First-principles data

TiNbGe in #59 / HSE06 hybrid DFT / calculated band gap 0.00 eV
Janus SnSSe, +3% [112̄0] uniaxial strain / r2SCAN+rVV10 / calculated band gap 0.96 eV; vs experiment: SnSSe (alloy, P-3m1): band gap 1.59 eV (nanostructure, diffuse reflectance)
CaLaRh₂ in #225 / HSE12s+SOC / calculated band gap 0.00 eV
SrZnSeO₅ in #15 / EV93 / calculated band gap 1.41 eV
tetragonal KN₃ in #140, -3% [100] uniaxial strain / DD-r2SCANH / calculated band gap 7.65 eV
beta-Ge₃N₄ in #176, at 15 GPa / DFT-LDA / calculated band gap 2.94 eV
KNO₃ in #155 / DFT-LDA / calculated band gap 2.92 eV
Mg₃CdS₄ in #215 / N12-SX / calculated band gap 4.02 eV
TlF in #129 / r2SCAN+rVV10+SOC / calculated band gap 2.91 eV
MnFeB₂ in #38, (001) plane strained biaxially by +3% / HISS / calculated band gap 0.00 eV
B₂AsSb in #115, -2.25% [001] uniaxial strain / DD-r2SCANH / calculated band gap 1.12 eV
Pb₅Se₄Te in #12, +1.5% [001] uniaxial strain / HISS / calculated band gap 0.84 eV
GaS in R3m, +3% biaxial strain in the (0001) plane / HSE06+D3(BJ) / calculated band gap 1.98 eV; vs experiment: GaS (3-layer polytype, R3m): band gap 2.53 eV (nanostructure, optical)
Mg₂HgSeTe₂ in #8, fixed Cd₂HgSeTe₂ cell / AM05 / calculated band gap 0.94 eV
Co₂PtPdSi₂ in #99, +2.25% [110] uniaxial strain / r2SCAN meta-GGA / calculated band gap 0.00 eV
HfAuAl in #216 / optPBE-vdW / calculated band gap 0.65 eV
SrAs₂ in #11 / r2SCAN meta-GGA / calculated band gap 0.00 eV
Cd₆SeTe₅ in #25 / DFT (PBEsol) / calculated band gap 0.50 eV
LaSc₂NS₂ in #164 / HISS / calculated band gap 0.00 eV
SrYNO in P4/mmm, on the lattice of CaYNO / HSE12s / calculated band gap 1.12 eV
Sr₂Au in #140 / HSE06 hybrid DFT / calculated band gap 0.00 eV
HfThCl₈ in #119, (110) biaxial strain, ε_∥ = +1.5%, ε_⊥ = 0 / HSE06 hybrid DFT / calculated band gap 4.63 eV
AgPF₆ in #225 / DFT-LDA / calculated band gap 2.82 eV
MgGaTlSe₂Te₂ in #5, [001], [010] shear strain component = +3% / r2SCANh / calculated band gap 1.30 eV